Simulation summary

Calculations on MnGeAs₂ (space group I4̄2d) with optB86b-vdW (remark: in its own antiferromagnetic order) yield a net magnetic moment μ of 0.0 μB/atom.
With HSE06, we obtain for Ruddlesden-Popper Ba₃Zr₂S₇ (space group P4₂/mnm) a cell volume per atom of 27 A^3/atom. Experiment gives it a volume of 26.32 Å³/atom (153 K, diffraction).
Calculations on the cesium yttrium mercury selenide CsYHgSe₃ (space group Cmcm) with BEEF-vdW yield a formation enthalpy of -1.2 eV per atom.
Calculations on Mn4Nb2O9 (space group P-3c1) with r2SCAN+U (remark: in its own antiferromagnetic order) yield a net magnetic moment μ of 0.0 μB/atom.
Calculations on CrB-type NbB with AM05 yield a longitudinal elastic wave velocity of 8.60 km/s, a transverse elastic wave velocity of 5.30 km/s and a Debye temperature (Θ_D) of 777 K. In the lab, it shows a Debye temperature of 566 K (0 K).
Calculations on the gold selenide AuSe (space group C2/m) with r²SCAN yield a cell volume per atom of 25 A^3/atom. Experiment gives AuSe (C2/m) a volume of 23.02 Å³/atom (diffraction).
Calculations on the barium yttrium indium telluride Ba₂YInTe₅ (space group Cmc2₁) with r²SCAN yield a cell volume per atom of 37 A^3/atom. Measurements on it find a volume of 35.49 Å³/atom (153 K, diffraction).
Calculations on CsCl-type YAg with PET-OMATPES (a learned potential that was trained on r2SCAN), at its own relaxed structure and not DFT's yield a formation enthalpy of -0.3 eV per atom. In the lab, YAg (Pm-3m) shows a formation enthalpy of -53.6 kJ/mol, or -0.278 eV/atom.
With MS2, we obtain for galenobismutite (PbBi₂S₄) a unit-cell parameter a of 11.793 angstrom, a b lattice parameter of 4.064 angstrom and a c-axis length of 14.568 angstrom. In experiments on PbBi2S4 (Pnma), a = 11.79, b = 14.59, c = 4.1 Å (orthorhombic galenobismutite, Pnam, Pnam setting, X-ray diffraction, on the paper's own axes).
Calculations on yellow-phase CsPbI₃ with HSE06 yield a formation enthalpy of -1.1 eV per atom. In experiments on it, the formation enthalpy is -538.9 kJ/mol (solution calorimetry in DMSO).
With LDA, Reuss's bound, as under hydrostatic pressure, we obtain for Cs₂W₃O₉(TeO₃) (space group P6₃) a B_0 of 58 GPa.
With AM05, we obtain for α-Fe a net magnetic moment μ of 2.1 μB/atom. Experiment gives it a saturation moment per atom of 2.2 μB (bcc).
With r2SCAN+D3, we obtain for antifluorite Li₂Te a cell volume per atom of 22 A^3/atom. As measured, Li2Te (Fm-3m) has a volume of 22.93 Å³/atom (diffraction).
Calculations on AsI3 (space group R-3) with BLYP (remark: it relaxed far from the starting structure) yield a unit-cell parameter a of 11.580 angstrom and a c-axis length of 39.198 angstrom. As measured, it has a = 7.209, c = 21.436 Å (diffraction).
Calculations on the barium neodymium zinc oxide BaNd₂ZnO₅ (space group I4/mcm) with HSE06 yield a cell volume per atom of 15 A^3/atom. In the lab, BaNd2ZnO5 (I4/mcm) shows a volume of 14.72 Å³/atom (diffraction).
With r2SCAN+D3, we obtain for berthierite (FeSb₂S₄) (remark: D3 may have made this false) a cell volume per atom of 21 A^3/atom. Measurements on FeSb2S4 (Pnma) find a volume of 21.77 Å³/atom (diffraction).